Formula; Symmetry; System; Theory; Remark; Result; lab value
Ba2ZrTiO6; P4/mmm; -; r2SCAN meta-GGA; -; ΔHf -3.49 eV/atom; -
cubic barium titanium oxide; -; +2% biaxial strain in the (001) plane; MACE-MPA-0 (machine-learned potential); -; cell volume per atom 13.4 Å3/atom; unstrained BaTiO3 (Pm-3m): volume = 12.86 Å³/atom (diffraction)
TiN (titanium(III) nitride); -; +1.8% shear strain between [110] and [001]; revTPSS; -; "DOS within ~0.2 eV of EF 0.410 states/eV per atom; ⟨vF⟩ 7.207 10⁵ m/s; energy difference ΔE with respect to the unstrained lattice 1.454 meV/atom; σ_shear 2.751 GPa"; -
L12 FeNi3; Pm-3m; -; DFT (PBEsol); -; magnetic moment per atom 1.18 μB per atom; saturation moment per atom = 1.2 μB (Cu3Au type, 0 K, ordered state)
bcc gold; -; -; TPSS; -; ⟨vF⟩ 14.12 10⁵ m/s; -
YAlS3; #221; at 2.5 GPa; r2SCAN meta-GGA; -; DOS within ~0.2 eV of EF 0.061 states/eV per atom; -
SnSi7; #215; -; r2SCAN meta-GGA; -; incompressibility 87 GPa; -
In6N5P; #156; -1.6% biaxial strain in the (0001) plane; r2SCAN meta-GGA; -; "unit-cell edge length a 3.575 Å; unit cell dimension c 18.12 Å; D_calc 6.540 g/cm3; mean nearest-neighbour distance 2.187 Å; minimum first-shell distance around P 2.434 Å; longest center-to-vertex distance in the P coordination polyhedron 2.563 Å"; -
SnSi7C8; Cm; -0.5% biaxial strain in the (001) plane; DFT (PBEsol); -; "unit-cell edge length a 13.62 Å; cell length b 3.121 Å; unit cell dimension c 10.42 Å; D_calc 3.930 g/cm3; mean nearest-neighbour distance 1.890 Å; minimum first-shell distance around Sn 2.079 Å"; -
TaZrSi2; #166; +2% biaxial strain in the (0001) plane; DFT (PBEsol); -; "unit-cell edge length a 3.765 Å; unit cell dimension c 17.48 Å; D_calc 7.624 g/cm3; mean nearest-neighbour distance 2.593 Å; minimum first-shell distance around Zr 2.666 Å; longest center-to-vertex distance in the Zr coordination polyhedron 2.666 Å"; -
NbW2Mo; #10; -1% biaxial strain in the (001) plane; DFT (PBE); -; "DOS within ~0.2 eV of EF 0.422 states/eV per atom; ⟨vF⟩ 7.583 10⁵ m/s; energy difference ΔE with respect to the unstrained lattice 4.368 meV/atom; average in-plane normal stress (+ tensile, − compressive) -4.386 GPa"; -
Sn5CdO6; Pmm2; -0.5% biaxial strain in the (001) plane; PBE+D3(BJ); -; cell volume per atom 17.0 Å3/atom; -
trigonal Te; P3121; -; DFT (PBE); -; "elastic constant C33 62.82 GPa; elastic constant C44 28.76 GPa; isotropic Poisson ratio (VRH) 0.213; polycrystalline P-wave velocity 2.563 km/s; polycrystalline shear wave velocity 1.548 km/s; ΘD (elastic) 155.6 K"; C33 = 71 GPa (single crystal), C44 = 31.4 GPa (trigonal, adiabatic), Poisson's ratio = 0.33 (hexagonal), longitudinal speed of sound = 2610 m/s, or 2.61 km/s (hexagonal, 293 K), transverse speed of sound = 1.41 km/s (polycrystal, 98% dense, ultrasonic pulse-echo), Debye temperature = 153 K (low temperature limit)
Cd3BiSb; #67; -; PET-OMAD-S (machine-learned potential); -; cell volume per atom 31.2 Å3/atom; -
YTaO4 (yttrium orthotantalate); #4; +1.12% shear strain between [001] and [010]; DFT (PBEsol); -; "mean nearest-neighbour distance 2.036 Å; minimum first-shell distance around Ta 1.969 Å; longest center-to-vertex distance in the Ta coordination polyhedron 2.160 Å"; -
LuGa2AlO6; R3; -; MACE-MPA-0 (machine-learned potential); -; "G_Hill 77.61 GPa; VRH Young's modulus 204.1 GPa; elastic constant C11 319.0 GPa; elastic constant C12 157.3 GPa; elastic constant C13 110.2 GPa; elastic constant C33 276.8 GPa"; -
Pd3Ni4Ge4Si; I4mm; +2% biaxial strain in the (001) plane; DFT (PBEsol); -; "DOS within ~0.4 eV of EF 0.433 states/eV per atom; energy difference ΔE with respect to the unstrained lattice 7.370 meV/atom; average in-plane normal stress (+ tensile, − compressive) 4.297 GPa"; -
wurtzite aluminium antimonide; #186; -; HSE06@PBE; -; calculated Eg 1.59 eV; AlSb (sphalerite, F-43m): band gap = 1.6 eV (298 K)
ScAs (scandium monoarsenide); #225; at 16 GPa; DFT (PBEsol); -; cell volume per atom 17.3 Å3/atom; -
CdZnS2; #156; -2% biaxial strain in the (11-20) plane; PET-OMAD-S (machine-learned potential); without LO-TO splitting; highest Γ-point phonon frequency 333 cm^-1; -
YInN2; #164; at 4 GPa; PET-OMat-S (machine-learned potential); -; cell volume per atom 13.6 Å3/atom; -
ScBP2; #38; -; r2SCAN meta-GGA; -; DOS within ~0.4 eV of EF 0.187 states/eV per atom; -
Sn4Se3S5; #8; -; PET-OMAD-S+D3(BJ) (machine-learned potential); -; incompressibility 43 GPa; -
AlB2Sb3; #42; -; DFT-LDA; -; ΔHf 0.82 eV/atom; -